First-principles data

Sn3Se4TeS (Cm)
functional: vdW-DF3-opt2
cell volume per atom: 27 A^3/atom

InBi2Te3SeCl (Cm)
functional: PBEsol
remark: doubtful: the cell and its end members may not have kept one structure
alloy formation enthalpy from the C2/m parent compounds Bi2InSe4Cl and Bi2InTe4Cl: 2.424 meV/atom

barium hafnium zirconium oxide Ba3HfZr2O9 (P-3m1)
functional: optB88-vdW
remark: doubtful: it includes the strain energy of another functional's geometry
heat of formation: -3.7 eV atom⁻¹

intermetallic BaSr2Ca2Mg (I-4m2)
functional: HSE03
average DOS within approximately ±0.4 eV of the Fermi level: 1.050 states/eV per atom
alloy formation enthalpy from the P4/mmm parent compounds BaCa4Mg and BaSr4Mg: 6.91 meV/atom

Mn3FeAu2C2 (Pm)
functional: r²SCAN+rVV10
average DOS within approximately ±0.4 eV of the Fermi level: 0.394 states/eV per atom
near-EF spin polarization: -45.75 %
maximum local spin moment: 2.857 μ_B

InPSSe3 (P1)
functional: PBEsol
remark: without LO-TO splitting
highest Γ-point phonon frequency: 507 cm-1

cobalt palladium silicide CoPd2Si6 (P-3m1), cell parameters taken from CoNi2Si6
functional: TM
average DOS within approximately ±0.2 eV of the Fermi level: 0.139 states/eV per atom

hcp argon, under 4 GPa pressure
functional: LDA
calculated band gap: 8.6 eV
experiment: Ar (Fm-3m) at ambient pressure: band gap = 14.2 eV (exciton series limit in absorption and reflection)